First-principles data

Calculations on Cs3RbNa2BiAs [P3m1] with MACE-MPA-0 (machine-learned potential) (remark: without LO-TO splitting) yield a highest-frequency Γ mode without LO–TO splitting of 130 cm^-1.
With PET-OMat-S (machine-learned potential), we obtain for NbIrCuAl [P42/mmc] (remark: without LO-TO splitting) a highest-frequency Γ mode without LO–TO splitting of 351 cm^-1.
Calculations on Ni2BiSbAs2 [P21] with PET-OMat-S (machine-learned potential) (remark: without LO-TO splitting) yield a highest-frequency Γ mode without LO–TO splitting of 235 cm^-1.
Calculations on Ga2AlAs2P [P3m1] with DFT (PBEsol) (remark: without LO-TO splitting) yield a highest-frequency Γ mode without LO–TO splitting of 411 cm^-1.
With MACE-MPA-0 (machine-learned potential), we obtain for CoPt [P4/mmm] (on the lattice of RuPt) (remark: without LO-TO splitting) a highest-frequency Γ mode without LO–TO splitting of 146 cm^-1.
Calculations on Ca2Ag5Al2 [P4/mmm] with optPBE-vdW (remark: without LO-TO splitting) yield a highest-frequency Γ mode without LO–TO splitting of 310 cm^-1.
Calculations on Sr3ZnS4 [P4/mmm] with DFT (PBEsol) (remark: without LO-TO splitting) yield a highest-frequency Γ mode without LO–TO splitting of 365 cm^-1.
With rVV10, we obtain for PtMoSe4 [C2/m] (remark: without LO-TO splitting) a highest-frequency Γ mode without LO–TO splitting of 224 cm^-1.
Calculations on KCs3I4 [Cmmm] with DFT (r2SCAN) (remark: without LO-TO splitting) yield a highest-frequency Γ mode without LO–TO splitting of 89 cm^-1.
Calculations on Ca2CoAlO6 [C2/m] with SevenNet-0 (machine-learned potential) (remark: without LO-TO splitting) yield a highest-frequency Γ mode without LO–TO splitting of 595 cm^-1.
With MACE-MPA-0 (machine-learned potential), we obtain for Nb2Co2GaP [I-42d] (remark: without LO-TO splitting) a highest-frequency Γ mode without LO–TO splitting of 241 cm^-1.
In the lab, CO2 (alpha-CO2 (cubic), Pa-3) shows a highest zone-centre phonon of 2344 cm⁻¹ (film, 65 K, infrared transmission spectroscopy). With r2SCAN+D3(BJ), we obtain for carbon dioxide [P42/mnm] (at 2 GPa) (remark: without LO-TO splitting) a highest-frequency Γ mode without LO–TO splitting of 2375 cm^-1.
Calculations on Ti5Pt [C2/m] with DFT (r2SCAN) (remark: without LO-TO splitting) yield a highest-frequency Γ mode without LO–TO splitting of 286 cm^-1.
Calculations on Na3Ba3Sb2Bi [P-62m] with DFT (r2SCAN) (remark: without LO-TO splitting) yield a highest-frequency Γ mode without LO–TO splitting of 172 cm^-1.
With GFN1-xTB (tight binding), we obtain for RhPd8 [I4/mmm] (remark: without LO-TO splitting) a highest-frequency Γ mode without LO–TO splitting of 164 cm^-1.
With PET-MAD-S 1.6 (machine-learned potential), we obtain for Ag7Cu [Cmmm] (remark: without LO-TO splitting) a highest-frequency Γ mode without LO–TO splitting of 165 cm^-1.